Simulation summary

Crystal & Space group & Case & Theory & Remark & Result & measured \\
\hline
MnSe & Cmc21 & - & GGA-PBEsol & - & unit-cell parameter a 4.056 Å; cell parameter along the b axis 6.820 Å; length of lattice vector c 6.680 Å; theoretical density 4.813 g cm⁻³; nearest-neighbor distance averaged over all atoms 2.458 Å; smallest first-neighbour distance of selenium 2.458 Å & MnSe (cubic, Fm-3m): density = 5.45 g/cm³ (298 K) \\
SrBa2F6 & P-3m1 & - & GGA-PBE & - & lowest optical-branch frequency at the BZ center (negative for an imaginary mode) 60.17 cm-1 & - \\
HfTi3O8 & Cmmm & +3% biaxial strain in the (100) plane, other dimensions held & GFN1-xTB (tight binding) & - & conduction-band effective mass 1.65 mₑ & - \\
Ti2N2O & Cc & -2.4% biaxial strain in the (001) plane & PET-OMat-S (machine-learned potential) & - & V/N 10.3 Å3/atom & - \\
RbCo$_{2}$F$_{5}$ & No. 74 & - & r²SCAN & - & highest spin moment of any atom 2.750 μ_B & - \\
Si2GeSn & P3m1 & at 4 GPa & GFN1-xTB (tight binding) & - & lowest optical-branch frequency at the BZ center (negative for an imaginary mode) 26.62 cm-1 & - \\
BaSrTiHfO6 & I-4 & +1% biaxial strain in the (110) plane & PET-MAD-S 1.6 (machine-learned potential) & - & ΔE vs. the undeformed cell 2.763 meV per atom; avg. in-plane stress (+ = tension) 3.295 GPa & - \\
LaAl$_{4}$ & No. 139 & - & GGA-PBEsol & - & unit-cell parameter a 4.295 Å; length of lattice vector c 11.26 Å; theoretical density 3.948 g cm⁻³; nearest-neighbor distance averaged over all atoms 2.734 Å & a = 4.43 Å (BaAl4 type), density = 4.08 g/cm³ (tetragonal, X-ray density) \\
Tl$_{2}$Ga$_{2}$SbBi$_{3}$ & No. 6 & - & GGA-PBE & - & density of states within about 0.2 eV of the Fermi energy 0.480 states/eV per atom & - \\
zincblende BP & No. 216 & uniaxial [111] strain of +3% & r²SCAN & - & V/N 12.0 Å3/atom & unstrained BP (F-43m): volume = 11.68 Å³/atom (diffraction) \\
3C-SiC & F-43m & at 10 GPa & PW91 & - & V/N 10.1 Å3/atom & SiC (F-43m) at ambient pressure: volume = 10.35 Å³/atom (diffraction) \\
Sn$_{3}$HfO$_{8}$ & No. 3 & - & GGA-PBEsol & - & average distance from the Hf site to its 6 nearest neighbors 2.081 Å & - \\
ordered SrSe$_{0.25}$S$_{0.75}$ & No. 221 & - & r²SCAN & doubtful: it includes the strain energy of another functional's geometry & heat of formation -2.44 eV/atom & - \\
GeSb$_{2}$Se$_{4}$ & No. 119 & at 0.5 GPa & GGA-PBEsol & - & V/N 25.2 Å3/atom & - \\
BaAg5 & P6/mmm & -0.8% biaxial strain in the (0001) plane & GGA-PBEsol & - & unit-cell parameter a 5.687 Å; length of lattice vector c 4.605 Å; theoretical density 8.714 g cm⁻³; nearest-neighbor distance averaged over all atoms 2.904 Å; smallest first-neighbour distance of barium 3.283 Å; longest Ba–neighbour distance in the first coordination sphere 3.659 Å & unstrained BaAg5 (P6/mmm): a = 5.803, c = 4.612 Å (diffraction) \\
TiAs & P63/mmc & +2% biaxial strain in the (0001) plane, other dimensions held & GGA-PBE & - & density of states within about 0.2 eV of the Fermi energy 0.520 states/eV per atom; ΔE vs. the undeformed cell 10.16 meV per atom; avg. in-plane stress (+ = tension) 4.703 GPa & - \\